{"compound": "ScTi5Co6", "space_group": "Immm", "method": "r²SCAN", "saturation magnetization [T]": 0.33, "Fermi-level spin polarization [%]": 63}
{"compound": "CuFe4MnO8", "space_group": "F-43m, cubic", "method": "r²SCAN+U", "saturation magnetization [T]": 1.07, "Fermi-level spin polarization [%]": 100}
{"compound": "K2MnCr2Se6", "space_group": "C2/m", "method": "r²SCAN+rVV10", "saturation magnetization [T]": 0.39}
{"compound": "CuO24P6Sn2Ti3", "space_group": "P1, triclinic", "method": "r²SCAN+U", "saturation magnetization [T]": 0.025}
{"compound": "Cr2NiO24P6Ti3", "space_group": "P1, triclinic", "method": "r²SCAN+U", "saturation magnetization [T]": 0.26}
{"compound": "CrO12P4", "space_group": "C2/c, monoclinic", "method": "r²SCAN+U", "saturation magnetization [T]": 0.11}
{"compound": "Ba7O2Tl3", "space_group": "Cmmm, orthorhombic", "method": "r²SCAN", "saturation magnetization [T]": 0.016, "Fermi-level spin polarization [%]": -32}
{"compound": "MnCo3", "space_group": "P4/mmm", "method": "r²SCAN", "saturation magnetization [T]": 2.29, "Fermi-level spin polarization [%]": -34, "experimental value": "Co0.75Mn0.25 (alloy, Fm-3m): saturation moment per atom 0.5 μB (magnetisation)"}
{"compound": "Co3Ni", "space_group": "P2_1/m, monoclinic", "method": "r²SCAN", "saturation magnetization [T]": 1.66, "Fermi-level spin polarization [%]": -57}
{"compound": "BaF8Hg2Li", "space_group": "P-1, triclinic", "method": "r²SCAN", "saturation magnetization [T]": 0.062, "Fermi-level spin polarization [%]": -100}
{"compound": "CN3Ti8", "space_group": "C2/m, monoclinic", "method": "r²SCAN", "saturation magnetization [T]": 0.18, "Fermi-level spin polarization [%]": 0.0}
{"compound": "Al2Co15La2", "space_group": "R-3m, rhombohedral", "method": "r²SCAN", "saturation magnetization [T]": 1.06, "Fermi-level spin polarization [%]": -47}
{"compound": "B8Co2Ru18Ti9", "space_group": "P4/mbm, tetragonal", "method": "r²SCAN", "saturation magnetization [T]": 0.17, "Fermi-level spin polarization [%]": 1}
{"compound": "FePt2Zr", "space_group": "I4/mmm, tetragonal", "method": "r²SCAN", "saturation magnetization [T]": 0.51, "Fermi-level spin polarization [%]": -30}
{"compound": "FeNi8Y3", "space_group": "R-3m, rhombohedral", "method": "r²SCAN", "saturation magnetization [T]": 0.29, "Fermi-level spin polarization [%]": -62}
{"compound": "EuN4UY2", "space_group": "P2_1/m, monoclinic", "method": "r²SCAN", "saturation magnetization [T]": 0.81, "Fermi-level spin polarization [%]": 42}
{"compound": "CrO4Sn", "space_group": "I-4m2, tetragonal", "method": "r²SCAN+U", "saturation magnetization [T]": 0.32, "Fermi-level spin polarization [%]": 100}
{"compound": "InPY3", "space_group": "Pnma, orthorhombic", "method": "r²SCAN+rVV10", "saturation magnetization [T]": 0.074, "Fermi-level spin polarization [%]": 7}
{"compound": "Br9Cs3KMn2", "space_group": "P-3m1, trigonal", "method": "r²SCAN+U+rVV10", "saturation magnetization [T]": 0.21, "Fermi-level spin polarization [%]": 100}
{"compound": "HfRu5Ta4", "space_group": "P4/mmm, tetragonal", "method": "r²SCAN", "saturation magnetization [T]": 0.006, "Fermi-level spin polarization [%]": 3}
{"compound": "F7Mg2Na2", "space_group": "Fd-3m, cubic", "method": "r²SCAN", "saturation magnetization [T]": 0.086, "Fermi-level spin polarization [%]": -100}
{"compound": "Ag3Cl8In", "space_group": "C2/m, monoclinic", "method": "r²SCAN+rVV10", "saturation magnetization [T]": 0.030, "Fermi-level spin polarization [%]": -27}
{"compound": "Ba8Cu2Ni", "space_group": "C2/m, monoclinic", "method": "r²SCAN+rVV10", "saturation magnetization [T]": 0.009, "Fermi-level spin polarization [%]": -25}
{"compound": "Ba2N2Ni3", "space_group": "Aea2, orthorhombic", "method": "r²SCAN", "saturation magnetization [T]": 0.10, "Fermi-level spin polarization [%]": 5}
{"compound": "Co5Mn6Ni", "space_group": "Immm, orthorhombic", "method": "r²SCAN", "saturation magnetization [T]": 2.11, "Fermi-level spin polarization [%]": 84}
{"compound": "Co3MgNiO8", "space_group": "R-3m, rhombohedral", "method": "r²SCAN+U", "saturation magnetization [T]": 0.085}
{"compound": "K3ScU2Se6", "space_group": "C2/m", "method": "r²SCAN+rVV10", "saturation magnetization [T]": 0.20}
{"compound": "Mn6NiRh", "space_group": "P4/mmm", "method": "r²SCAN", "saturation magnetization [T]": 0.76, "Fermi-level spin polarization [%]": -66}
{"compound": "CsMn2O4", "space_group": "Pmmn, orthorhombic", "method": "r²SCAN+U", "saturation magnetization [T]": 0.77}
{"compound": "CuSc3Zn3", "space_group": "Imm2, orthorhombic", "method": "r²SCAN", "saturation magnetization [T]": 0.072, "Fermi-level spin polarization [%]": 20}
{"compound": "Fe5Zn", "space_group": "Cmmm, orthorhombic", "method": "r²SCAN", "saturation magnetization [T]": 2.12, "Fermi-level spin polarization [%]": -34}
{"compound": "Ba2InO6Pt", "space_group": "R-3m, rhombohedral", "method": "r²SCAN", "saturation magnetization [T]": 0.079, "Fermi-level spin polarization [%]": -100}